DFT results

[DFT (PBEsol)] cadmium zinc selenide CdZn₆Se₇ [R3m]: cell volume per atom = 23.1 A^3/atom
[DFT (r2SCAN)] Ga₃BN₃P [P3m1]: cell volume per atom = 11.6 A^3/atom
[DFT (r2SCAN)] Ta-Rh-Ni-Cu compound TaRhNiCu [I4̄m2]: cell volume per atom = 13.3 A^3/atom
[DFT (r2SCAN)] copper aluminum selenide CuAl₂Se₄ [P4̄2m]: cell volume per atom = 23.4 A^3/atom
[DFT (PBEsol)] silicon carbide [P3m1], -1.5% biaxial strain in the (11-20) plane: cell volume per atom = 10.1 A^3/atom; vs experimental value: unstrained SiC (R3m): volume 10.33 Å³/atom (diffraction)
[PET-MAD-S 1.6 (machine-learned potential)] CaAl2B2O7 [R32]: cell volume per atom = 13.1 A^3/atom
[MACE-MPA-0 (machine-learned potential)] V4NiGaC2 [P-6m2]: cell volume per atom = 11.5 A^3/atom
[SCAN] B2 rhodium aluminide, -1% biaxial strain in the (111) plane: cell volume per atom = 12.8 A^3/atom
[HISS] HfTi2N2 [Immm], at 7.5 GPa: cell volume per atom = 11.7 A^3/atom
[WC] titanium manganese cobalt germanide TiMnCoGe [F4̄3m]: cell volume per atom = 12.0 A^3/atom
[GAM] VGa [Cmcm], +1.5% biaxial strain in the (001) plane: cell volume per atom = 14.5 A^3/atom
[DFT (PBEsol)] V2SiMoC4 [P3m1], -0.5% biaxial strain in the (0001) plane: cell volume per atom = 11.3 A^3/atom
[DFT (PBEsol)] copper antimonide CuSb₂ [Pnnm]: cell volume per atom = 22.5 A^3/atom
[DFT (PBEsol)] cesium silver lead fluoride CsAgPbF₆ [P312]: cell volume per atom = 22.3 A^3/atom
[SevenNet-l3i5 (machine-learned potential)] Cu-Pd compound Cu₅Pd [R32]: cell volume per atom = 12.5 A^3/atom
[PBEsol+D3] CsLiTeBr6 [P312]: cell volume per atom = 36.3 A^3/atom
[DFT (PBEsol)] TlSeS [P2₁/c]: cell volume per atom = 28.4 A^3/atom
[PBEsol+D4] zincblende magnesium selenide: cell volume per atom = 25.7 A^3/atom
[DFT (PBEsol)] CN [Pnnm], +2.4% biaxial strain in the (010) plane: cell volume per atom = 6.4 A^3/atom
[SevenNet-l3i5 (machine-learned potential)] TaNbW3 [I4mm]: cell volume per atom = 16.8 A^3/atom
[MACE-MPA-0 (machine-learned potential)] HfGe₃O₈ [Pm]: cell volume per atom = 15.1 A^3/atom
[PET-MAD-S 1.6 (machine-learned potential)] V-Mo-Pt compound VMoPt₄ [Pmmm]: cell volume per atom = 14.8 A^3/atom
[PET-OMat-S (machine-learned potential)] ScLaO₂S [P4mm]: cell volume per atom = 18.6 A^3/atom
[GAM] KBaTi2O6 [Fm-3m] (remark: doubtful): cell volume per atom = 13.0 A^3/atom
[DFT (PBEsol)] Mg-Au-Al-Ga compound Mg₄Au₄Al₃Ga [P4̄3m]: cell volume per atom = 19.7 A^3/atom
[MACE-MPA-0 (machine-learned potential)] barium strontium oxide BaSr₂O₃ [Immm]: cell volume per atom = 20.2 A^3/atom
[DFT (PBEsol)] Zn₃CdSe₂Te₂ [Cm]: cell volume per atom = 26.5 A^3/atom
[DFT (r2SCAN)] cadmium boride Cd₂B [P3̄m1]: cell volume per atom = 16.3 A^3/atom
[hybrid DFT (HSE06)] MnPd2In [Fm-3m], +0.75% biaxial strain in the (001) plane: cell volume per atom = 16.6 A^3/atom
[PET-OMat-S (machine-learned potential)] BaPt3 [R-3m]: cell volume per atom = 25.3 A^3/atom
[SevenNet-0 (machine-learned potential)] Ba₄C₃F [Pm3̄m]: cell volume per atom = 25.9 A^3/atom
[DFT (r2SCAN)] Sc-Ir-In compound ScIr₂In [P4/mmm]: cell volume per atom = 16.5 A^3/atom